Crystal; Symmetry; System; Theory; Remark; Result; lab value
KAsF6; R-3; -1.5% uniaxial strain along [0001]; PBEsol; -; "lowest q = 0 optical phonon frequency ν_opt (minus sign if imaginary) 22.41 cm⁻¹; relative permittivity εr (electronic contribution, averaged over directions) 2.002; directionally averaged long-wavelength refractive index 1.415; optical anisotropy Δn (ne − no) 0.018"; -
Ta3Cr2; I4/mmm, #139; -; HSE06; -; lowest q = 0 optical phonon frequency ν_opt (minus sign if imaginary) -68.04 cm⁻¹; -
ordered Mg0.5Hg0.5S; R-3m, #166; pressurized to 6 GPa; PBEsol; without LO-TO splitting; highest phonon wavenumber at q = 0 (without LO–TO splitting) 417 cm⁻¹; -
Re3SnGe2; P6/mmm, #191; -; PBEsol; -; "G_VRH 66.93 GPa; VRH Young's modulus 180.5 GPa; single-crystal elastic constant C11 328.0 GPa; single-crystal elastic constant C12 219.5 GPa; single-crystal elastic constant C13 105.2 GPa; single-crystal elastic constant C33 295.7 GPa"; -
IrAg2CuAl4; P3m1, #156; uniaxial [11-20] strain of +1.6%; PET-MAD-S 1.6 (machine-learned potential); -; "E_strained − E_unstrained 1.772 meV per atom; uniaxial stress (tension positive) 2.249 GPa"; -
Sn3CSi2; Imm2; -; r2SCAN; -; lowest q = 0 optical phonon frequency ν_opt (minus sign if imaginary) 29.57 cm⁻¹; -
Ga2Al2N3Sb; C2, #5; -; r2SCAN+D3(BJ); -; D(E) averaged from about 0.2 eV below to about 0.2 eV above EF 0.034 states/eV per atom; -
CsLiSe; P-6m2; -; LDA; doubtful; mh* (harmonic average over directions) 1.117 m₀; -
InVO4; I41/a, #88; -; GW (G₀W₀@r2SCAN); -; calculated minimum direct band gap 3.302 eV; -
FeIrRh3; Cm, #8; -; HSE06; not the ground state; volume 14 Å³/atom; -
GaAlB2N4; Amm2; -1.5% biaxial strain in the (001) plane; HSE06; -; "calculated minimum direct band gap 4.634 eV; E_strained − E_unstrained 6.333 meV per atom; average in-plane stress (tensile positive) -8.181 GPa"; -
TiV2MoO6; R3, #146; -; r2SCAN+rVV10; doubtful; magnetization M 0.2 μB per atom; -
RaAs2O6; P-31m, #162; -; r2SCAN; -; "a 4.911 Å; cell parameter along the c axis 6.053 Å; density ρ 6.197 g/cc; average distance from each atom to its closest neighbor 1.945 Å"; -
MgNi2Si2; I4/mmm, #139; -; SCAN; -; D(E) averaged from about 0.2 eV below to about 0.2 eV above EF 0.478 states/eV per atom; -
CsCl-type RhIn; Pm-3m; -3% biaxial strain in the (001) plane; BEEF-vdW; -; volume 17 Å³/atom; unstrained RhIn (Pm-3m): volume = 16.32 Å³/atom (diffraction)
In2AlP2As; Cm, #8; pressurized to 1 GPa; r2SCAN; -; volume 24 Å³/atom; -